Computed values

NaIF₂ in R-3m, no. 166 was studied in PBE+D3(BJ), where its theoretical smallest direct gap equals 2.496 eV.
Measurements on HInO2 (Pmn21) find an optical gap of 3.7 eV (at an unstated temperature, by diffuse reflectance, on a powder). Within HSE06@PBE, HInO₂ in Pnnm, no. 58 is found to have a theoretical smallest direct gap of 3.786 eV.
GeSc₂Se₂Te₂ in I-4m2, no. 119 was studied in AM05 (remark: doubtful: the gap is so narrow that the bands may be crossed or inverted), where its theoretical smallest direct gap equals 0.204 eV.
Experiment gives unstrained SiC (3C, F-43m) a smallest direct gap of 6.0 eV (298 K). β-SiC (+3% biaxial strain in the (001) plane) was studied in SCAN, where its theoretical smallest direct gap equals 4.953 eV.
Within PBEsol+D3(BJ), an isolated sheet of Bi₂S₃ (+1% biaxial strain in its plane) is found to have a theoretical smallest direct gap of 1.519 eV.
Measurements on GaN (2H, P63mc) find a band gap of 3.4 eV. Within GW (G0W0@LDA), GaN in P-6m2, no. 187 is found to have a theoretical smallest direct gap of 2.716 eV.
Na₂TaNbO₆ in R3, no. 146 (-3% biaxial strain in the (0001) plane) was studied in DFT-r2SCAN, where its theoretical smallest direct gap equals 3.511 eV.
Measurements on SrTiO3 (I4/mcm) find a band gap of 3.26 eV (perovskite, single crystal, 3 K, optical absorption). tetragonal SrTiO₃ in I4/mcm, no. 140 was studied in mBJ, where its theoretical smallest direct gap equals 2.907 eV.
Within HSE06@PBE, MgZn5O6 in Cm (-2.25% biaxial strain in the (001) plane) is found to have a theoretical smallest direct gap of 2.825 eV.
When unstrained ZnS (2H, P63mc) is measured, the band gap is 3.91 eV (2 K, gap at Gamma). wurtzite ZnS (+2% biaxial strain in the (0001) plane, other dimensions held) was studied in PBEsol+D3(BJ), where its theoretical smallest direct gap equals 1.796 eV.
Al₂AsSb in P3m1, no. 156 (-1% biaxial strain in the (0001) plane) was studied in DFT-r2SCAN, where its theoretical smallest direct gap equals 0.943 eV.
When BaTiO3 (tetragonal, P4mm) is measured, the smallest direct gap is 3.05 eV (single crystal, 298 K, from k^2 extrapolation, optical absorption edge). Within GW (G0W0@LDA), rhombohedral BaTiO3 in R3m is found to have a theoretical smallest direct gap of 4.558 eV.
Within GW (G0W0@PBE), cubic K₂PtBr₆ is found to have a theoretical smallest direct gap of 2.591 eV.
Sc6InN7 in R-3m (+1.5% biaxial strain in the (0001) plane) was studied in DFT-PBEsol, where its theoretical smallest direct gap equals 1.189 eV.
Measurements on GaAlO3 (alloy, R-3c) find a band gap of 6.45 eV (film, XPS energy-loss onset). GaAlO3 in R3c (+0.75% biaxial strain in the (10-10) plane) was studied in DFT-PBE, where its theoretical smallest direct gap equals 3.878 eV.
Within DFT (LDA), HgZn5Te6 in Pm is found to have a theoretical smallest direct gap of 0.778 eV.